Computed values

* KAg3ZrSe4 (space group #215): HSE06 energy of formation -0.89 eV per atom
* Sc3Co6AlIn2 (space group #12): r2SCAN mean distance from the Al site to its 14 nearest neighbours 2.786 Å
* LaAgMo2O8 (space group I-4), at 10 GPa: HSE06 calculated smallest direct gap 3.564 eV
* LaTi2NiPd (space group I4mm): r2SCAN density 6.815 g/cm³, mean distance to the nearest neighbour 2.652 Å, lattice constant a 4.336 Å, lattice constant c 10.36 Å, mean distance from the Ni site to its 5 nearest neighbours 2.484 Å
* orthorhombic perovskite potassium niobate, -2.4% biaxial strain in the (001) plane: DD-RSH-CAM calculated smallest direct gap 5.598 eV
* Sn3MgO4 (space group #38), +4.5% shear strain between [010] and [100]: HSE06 calculated smallest direct gap 2.936 eV
* PdZnF6 (space group #148): DD-RSH-CAM calculated smallest direct gap 6.652 eV
* φ-AgIn2 (space group I4/mcm), -3% biaxial strain in the (110) plane: r2SCAN volume 22.0 Å³ per atom [experiment: unstrained AgIn2 (I4/mcm): volume = 22.17 Å³/atom (diffraction)]
* Co10TiAl (space group Imm2): r2SCAN (remark: doubtful) mean distance from Ti to its 12 nearest neighbours 2.552 Å
* Ir4Cu (space group #87): HSE06 bulk modulus 339 GPa
* AlInSe2 (space group #8): PET-OMAD-S (machine-learned potential) volume 22.5 Å³ per atom
* B2NP (space group #122): HSE06 calculated band gap 3.43 eV
* Rb2MnCl4Br2 (space group #139), on the lattice of K2MnCl4Br2: HSE06 net moment 0.33 μB per atom
* Hf4GeC2P (space group #187): PBEsol elastic constant C33 318.6 GPa, elastic constant C44 140.2 GPa, Poisson's ratio (Hill average) 0.229, longitudinal speed of sound in a polycrystal 5.365 km/s, transverse speed of sound in a polycrystal 3.180 km/s, elastic Debye temperature 423.5 K
* PbGaAlO4 (space group #125): PBEsol (remark: doubtful) mean electron mass 0.68 electron masses
* HfTaNbIr (space group F-43m): PBEsol energy of formation -0.44 eV per atom
* CdHg3S4 (space group P-43m): PET-OMat-S (machine-learned potential) mean lattice thermal conductivity at 300 K 1.150 W/(m K), mean lattice thermal conductivity at 300 K with a single isotope of each element 1.155 W/(m K)
* MoSi2-type Zr2Pd: r2SCAN volume 20.0 Å³ per atom [experiment: volume = 19.87 Å³/atom (diffraction)]
* Ba2ZnTe2F2 (space group #115): r2SCAN lowest optical phonon at the zone centre (negative if imaginary) 62.93 cm⁻¹
* Zn2Sn2SeTe3 (space group #160): r2SCAN lowest optical phonon at the zone centre (negative if imaginary) -36.65 cm⁻¹
* Cs2SeI4 (space group I4/mmm), +3% biaxial strain in the (001) plane: TM energy relative to the unstrained cell 3.409 meV/atom, mean in-plane stress, positive in tension 0.356 GPa
* Zr4V4Al3Ga (space group #38): PBEsol calculated band gap 0.00 eV
* CdGa2O4 (space group P-42m): r2SCAN0 calculated smallest direct gap 4.159 eV [experiment: CdGa2O4 (Fd-3m): band gap = 3.5 eV (powder, diffuse reflectance)]
* Sc2Co (space group #140): LDA energy of formation -0.30 eV per atom [experiment: formation enthalpy = -80.09 kJ/mol (powder, direct synthesis calorimetry)]